Simulation summary

1. Cu2TlSe2 (copper thallium selenide) in I4/mmm: DFT-PBEsol length of lattice vector a 3.770 angstrom, c 14.07 angstrom, D_calc 8.128 g cm⁻³, average nearest-neighbor distance 2.612 angstrom, minimum nearest-neighbour distance 2.435 angstrom; vs measured: a = 3.852 Å (X-ray diffraction)
2. Ni2GeSi in Pmn21, (100) surface, 6.7 Å film: PET-OMat-S (machine-learned potential) γ_surf 1.52 J m-2
3. L12 Pd3Fe in Pm-3m, (111) surface, 4.5 Å film: DFT-PBE vacuum work function 5.00 eV
4. RbBF4 in Cmcm: DFT-PBEsol calculated E_gap 7.59 eV
5. InGaSeTe in C2, (100) surface, 8.4 Å film: DFT-PBE calculated E_gap 0.92 eV
6. Ni-Cu compound NiCu2 in Immm, (100)-oriented surface, film thickness 3.7 Å: DFT-PBEsol magnetic moment 0.15 μ_B/atom
7. CoPdO2 delafossite(11-20), film thickness 4.2 Å: DFT (LDA) (remark: doubtful: it includes the strain energy of another functional's geometry) γ_surf 1.97 J m-2
8. Zr3Ta3Mo2Si4 in Amm2, W substituting for Mo (next to 1 Mo, 4 Si, 6 Ta and 4 Zr), 1 in 4: DFT-PBEsol length of lattice vector a 5.105 angstrom, b lattice parameter 8.668 angstrom, c 8.861 angstrom, average of the 15 shortest interatomic distances from the doping site 3.019 angstrom, volumetric strain based on volume per atom -0.059 %
9. ordered PbZr0.5Ti0.5O3 in P4mm: DFT-PBEsol elastic stiffness constant C44 29.55 GPa, Hill-averaged Poisson ratio 0.324, v_L (polycrystal) 4.671 km/s, polycrystalline transverse sound velocity 2.384 km/s, Debye temperature from elastic constants 333.7 K
10. HfZrSe4 in P-3m1, Br substituting for Se (next to 3 Zr), under +1.5% of biaxial strain in the (0001) plane, 25% Br: DFT-PBE calculated largest E_g near the Fermi energy 0.200 eV, calculated highest occupied to lowest unoccupied eigenvalue gap 0.000 eV
11. ordered In0.5Ga0.5N(10-10) in R-3m, film thickness 5.5 Å: DFT (LDA) (remark: doubtful: it includes the strain energy of another functional's geometry) γ_surf 1.37 J m-2
12. SnSi3Ge4 in P3m1, neutral F interstitial, 32-atom cell: DFT-PBEsol density of states within about 0.4 eV of the Fermi energy 0.091 states/eV per atom
13. ordered Mg0.5Zn0.5Se in P63mc: vdW-DF-cx (remark: doubtful: it includes the strain energy of another functional's geometry) ΔH_f -0.93 eV/atom
14. HfC (hafnium carbide), (110) slab, roughly 10 angstroms thick: RPBE density of states at the Fermi energy 0.320 states/eV per atom
15. Ti-W-Al compound TiWAl6 in P4/mmm, neutral W vacancy (V_W), 32-site supercell: revPBE density of states within about 0.4 eV of the Fermi energy 0.291 states/eV per atom
16. CuO (copper oxide) in P42/mmc, (101)-oriented surface, film thickness 5.1 Å: DFT-r2SCAN γ_surf 0.66 J m-2
17. ordered Sn0.5Si0.5O2 in Cmmm: WC calculated E_g^dir 1.599 eV
18. NiSi2 in Fm-3m, Co substituting for Ni, 6.25% Co: DFT-PBE (remark: doubtful) density of states within about 0.4 eV of the Fermi energy 0.318 states/eV per atom
19. In3NP2(11-20) in P3m1, film thickness 7.9 Å: DFT-r2SCAN ionization energy 5.40 eV
20. Sb3GaSeS3Te2 in Cm: rev-vdW-DF2 mixing energy relative to Sb3GaSe4Te2 and Sb3GaS4Te2 in the Cm structure 11.49 meV/atom
21. Al2NP in Pmc21: DFT-r2SCAN ΔH_f -1.01 eV/atom
22. ordered Si0.5Ge0.375Sn0.125 in P1, neutral Si vacancy (V_Si) (next to 3 Si and 1 Sn), 32-site supercell: DFT (LDA) calculated highest occupied to lowest unoccupied eigenvalue gap 0.000 eV
23. ilmenite-type MgGeO3(0001), film thickness 13.8 Å: PBE+rVV10L (remark: doubtful: it includes the strain energy of another functional's geometry) γ_surf 1.19 J m-2
24. cubic spinel Ge3N4: PBE+D3(BJ) calculated E_gap 2.16 eV
25. defect stannite ZnIn2Se4 in I-42m: rSCAN (remark: doubtful: it includes the strain energy of another functional's geometry) ΔH_f -0.75 eV/atom
26. γ-CuTi(100), film thickness 6.3 Å: DFT-PBE vacuum work function 3.59 eV
27. GeHf2N4 in P21/m: DFT-PBE CBM effective mass 0.43 m_e
28. WRuO4 (tungsten ruthenium oxide) in Cmmm, (010)-oriented surface, film thickness 3.4 Å: vdW-DF-C09 density of states within about 0.2 eV of the Fermi energy 1.069 states/eV per atom
29. Mn-Pd-Zn compound MnPd4Zn in P21/m, (010)-oriented surface, film thickness 4.1 Å: DFT-r2SCAN (remark: not the ground state) vacuum work function 4.66 eV
30. ordered LaSc4Al0.5In0.5N6 in C2/m: rev-vdW-DF2 (remark: doubtful: it includes the strain energy of another functional's geometry) mixing energy relative to LaSc4InN6 and LaSc4AlN6 in the C2/m structure 2.706 meV/atom
31. CaMgF4 (calcium magnesium fluoride) in I41md: HSE06@PBE calculated largest E_g near the Fermi energy 8.949 eV, calculated highest occupied to lowest unoccupied eigenvalue gap 8.949 eV
32. Be3ZnO4 in Amm2, (110) surface, 3.9 Å film: DFT-PBE ionization energy 6.76 eV